DFT results

Task: estimate the DFT (PBE) result for LaNdH6 (R-3m) ([11-20] axis strained uniaxially by -3%) (remark: doubtful).
Answer: density of electronic states g(E) within roughly 0.2 eV on either side of the Fermi level 0.164 states/eV per atom and spin polarization near the Fermi level 85.55 %

Q: What does DFT (PBEsol) give for Al2AsSb (R3m)?
A: The effective mass of electrons is 0.11 m₀.

Q: What does PET-OMAD-S (machine-learned potential) give for MgZn5O6 (P3m1) (+2% (0001) biaxial strain)?
A: The strain-induced change in total energy is 6.089 meV/atom and the mean in-plane stress (negative in compression) is 3.997 GPa.

Task: estimate the MACE-MPA-0 (machine-learned potential) result for Hf4Zr3N7 (R-3m) ([0001] axis strained uniaxially by +0.5%).
Answer: strain-induced change in total energy 0.248 meV/atom and longitudinal stress in uniaxial tension (+) or compression (−) 1.324 GPa

In experiments on BaTiO3 (P4mm), the band gap is 3.3 eV (n-type).
Q: What does GW (G₀W₀@PBE) give for rhombohedral BaTiO3 (R3m)?
A: The calculated band-gap energy is 4.25 eV.

Task: estimate the PET-OMat-S+D3(BJ) (machine-learned potential) result for NaMg4LaP4 (P2/m).
Answer: mean atomic volume 21.5 Å³/atom

Q: What does DFT (PBE) give for SnCO4 (Cc)?
A: The lowest Γ-point phonon frequency excluding acoustic modes (imaginary reported as negative) is 72.82 1/cm, the average ε∞ is 3.451 and the long-wavelength index of refraction (isotropic average) is 1.858.

Q: What does DFT (PBEsol) give for a 2D sheet of WS2 (biaxial in-plane strain ε = +2%)?
A: The strain-induced change in total energy is 12.36 meV/atom and the mean in-plane 2D stress (positive = tensile) is 3.369 N/m.

Task: estimate the r2SCAN meta-GGA result for a 2D sheet of MoReS3Se (biaxial in-plane strain ε = +1%).
Answer: density of electronic states g(E) within roughly 0.2 eV on either side of the Fermi level 0.565 states/eV per atom

Task: estimate the DFT (PBE) result for TiVO4 (I-4m2).
Answer: magnetic moment per atom 0.16 Bohr magnetons per atom

In experiments on AuCu3 (Pm-3m), the volume is 13.08 Å³/atom (diffraction).
Q: What does EAM (force field) give for AuCu3 (P-6m2)?
A: The mean atomic volume is 13.5 Å³/atom.

Task: estimate the PBE+SOC result for ZnAg3 (Pm-3m).
Answer: calculated band-gap energy 0.00 eV